Computed values

Task: estimate the BSE on r2SCAN result for perovskite TbRhO3.
Answer: O K-edge XLD 2.21 Mb and redshift of the first oxygen K-edge peak from the conduction band onset by the Bethe-Salpeter equation 0.5 eV

Task: estimate the HSE06 result for Ag2HgSnTeSe3 (P1, No. 1).
Answer: volume per atom 29.8 Å³ per atom

Q: What does HSE06 give for Sr2YOsO6 (P21/c, No. 14)?
A: The calculated direct gap E_g^dir is 2.41 eV and the calculated band gap with SOC is 2.08 eV.

Q: What does Meep, on r2SCAN+rVV10 with the gap of HSE06 give for Ba2Bi2O5 (P21/c, No. 14)?
A: The flat-lens zone efficiency η under 532 nm illumination is 46.1 %.

Task: estimate the r2SCAN with spin-orbit coupling result for ordered InSb0.125As0.875 (F-43m, No. 216).
Answer: signed inversion gap at the r2SCAN level (positive if normal, negative if inverted) -0.17 eV

Q: What does Boltzmann equation in the hybrid HSE06 give for rocksalt scandium monoarsenide (Fm-3m, No. 225) (temperature: 300, grain: 20)?
A: The average phonon linewidth as a percentage of frequency at room temperature from a BTE calculation at the HSE06 level is 0.46 % and the wave-like tunneling fraction of κ_L at room temperature from the Boltzmann transport equation with HSE06 is 0.26 %.

Q: What does r2SCAN, from the elastic constants give for Mg2ZnTe3 (Cc, No. 9)?
A: The polycrystalline P-wave velocity V_P is 3.82 km s⁻¹, the S-wave velocity V_S of the polycrystalline aggregate is 1.95 km s⁻¹ and the Debye temperature θ_D calculated from elastic constants is 203 K.

Q: What does HSEsol give for MgZn2S3 (Cmc21, No. 36)?
A: The calculated direct gap E_g^dir is 3.76 eV, the mass density is 3.43 g/cm^3 and the formation energy ΔE_cp relative to the most competing phases is 26 meV per atom.

Task: estimate the rev-vdW-DF2 result for minrecordite (CaZn(CO3)2).
Answer: ΔH_f -1.96 eV/atom

Task: estimate the r2SCAN result for Sr3SiO5 (strontium oxyorthosilicate) (P4/ncc, No. 130).
Answer: shear modulus 51 GPa and modulus of elasticity 121 GPa

Task: estimate the Meep, on r2SCAN result for hexagonal Sc3In (P63/mmc, No. 194).
Answer: ER of the wire-grid polarizer (WGP) at 365 nm 22.3 dB and wire-grid transmission for the passed polarisation at 365 nm 65 %

Task: estimate the r2SCAN+U result for BaCr2O6 (Cmcm, No. 63).
Answer: B_0 47 GPa

Q: What does r2SCAN give for marcasite-type ruthenium dinitride?
A: The B_0 is 311 GPa.
In experiments on it, the bulk modulus is 330 GPa (equation of state).

Q: What does r2SCAN give for Li3Sc5O8 (P-4m2, No. 115)?
A: The B_0 is 161 GPa.

Task: estimate the G0W0 from r2SCAN result for ScCu3 (Pmmn, No. 59) (start: r²SCAN).
Answer: τ_e at 2 eV (G₀W₀) 7.2 fs, mean free path for inelastic scattering of 2 eV electrons at the G0W0 level 1.9 nm, inelastic lifetime τ of 2 eV holes in the G0W0 approximation 13.0 fs, hole IMFP at 2 eV (G0W0) 2.2 nm and mean free path for inelastic scattering of 5 eV electrons at the G0W0 level 0.54 nm

Task: estimate the Meep, on r2SCAN with the gap of HSE06 result for GeV2O7 (Pa-3, No. 205).
Answer: ER of the wire-grid polarizer (WGP) at 248 nm 20.7 dB and wire-grid transmission for the passed polarisation at 248 nm 52 %

Task: estimate the Meep, on r2SCAN result for zirconium thallium carbide MAX phase.
Answer: ER of the wire-grid polarizer (WGP) at 365 nm 25.8 dB and wire-grid transmission for the passed polarisation at 365 nm 65 %

Q: What does HSE06 with spin-orbit coupling give for PbSe (lead(II) selenide) (Cmcm, No. 63)?
A: The calculated energy gap is 0.88 eV.
Experimentally, PbSe (Fm-3m) has a band gap of 0.28 eV (300 K, direct).

Task: estimate the r2SCANh result for Rb2Ti4O9 (rubidium tetratitanate) (C2/m, No. 12).
Answer: net magnetic moment μ 0.00 Bohr magnetons per atom

Q: What does r2SCAN+U give for Cr2P4O13 (P21/c)?
A: The calculated direct gap E_g^dir is 3.15 eV.

Task: estimate the r2SCAN+rVV10 result for ordered Mg0.25Zn0.75Te (P-43m, No. 215).
Answer: mass density 5.16 g/cm^3, formation energy ΔE_cp relative to the most competing phases 17 meV per atom and cohesive energy of the solid 2.75 eV/atom

Task: estimate the HSE06 result for CdGaON (Pca21, No. 29).
Answer: net magnetic moment μ 0.00 Bohr magnetons per atom

Q: What does r2SCAN give for Sc3AsS2 (P-3m1, No. 164)?
A: The net magnetic moment μ is 0.00 Bohr magnetons per atom.

Task: estimate the r2SCAN result for CuMg2AlTe4 (I-42m, No. 121).
Answer: B_0 45 GPa